DFT results

At the DD-r2SCANH with spin-orbit coupling level, ordered Ga<sub>0.75</sub>Al<sub>0.25</sub>N (space group Pm) shows a calculated band-gap energy of 4.3 eV. Experimentally, Ga0.75Al0.25N (alloy, P63mc) has a band gap of 3.95 eV (film, 106 nm, 300 K, spectroscopic ellipsometry).

At the r2SCAN meta-GGA level, Nb<sub>3</sub>Au (space group Pm-3n) shows a calculated band-gap energy of 0.0 eV. As measured, it has a band gap of 0 eV (a metal, no gap).

According to HSE06 hybrid DFT, α-niobium dioxide (space group I4<sub>1</sub>/a) has a calculated band-gap energy of 1.5 eV. In the lab, NbO2 (I41/a) shows a band gap of 0.88 eV.

At the HSE06 hybrid DFT level, Sc3AgN (space group I4/mcm) shows a calculated band-gap energy of 0.0 eV.

According to r2SCAN meta-GGA, ordered Hg<sub>0.75</sub>Cd<sub>0.25</sub>Te (space group P-43m) has a calculated band-gap energy of 0.0 eV.

According to r2SCAN meta-GGA, Mn<sub>2</sub>Fe<sub>7</sub> (space group P-3m1) has a calculated band-gap energy of 0.0 eV.

At the G0W0 with spin-orbit coupling level, HfW<sub>2</sub>O<sub>8</sub> (hafnium tungstate) (space group C2/m) shows a calculated band-gap energy of 5.4 eV.

At the HSE06 hybrid DFT level, Ca<sub>7</sub>AlIr<sub>16</sub>O<sub>48</sub> (space group Cm) shows a calculated band-gap energy of 1.1 eV.

At the DD-r2SCANH with spin-orbit coupling level, Ba<sub>2</sub>SiTe<sub>4</sub> (space group P2<sub>1</sub>/m) shows a calculated band-gap energy of 2.1 eV.

At the HSE06 hybrid DFT level, LaGd<sub>7</sub>Mo<sub>12</sub>O<sub>48</sub> (space group Cm) shows a calculated band-gap energy of 5.1 eV.

At the HSE06 hybrid DFT level, Ga<sub>3</sub>PSe<sub>3</sub> (space group Pmn2<sub>1</sub>) shows a calculated band-gap energy of 1.6 eV.

At the HSE06 hybrid DFT level, Cu<sub>3</sub>AuIn<sub>4</sub>Te<sub>8</sub> (space group P1) shows a calculated band-gap energy of 0.8 eV.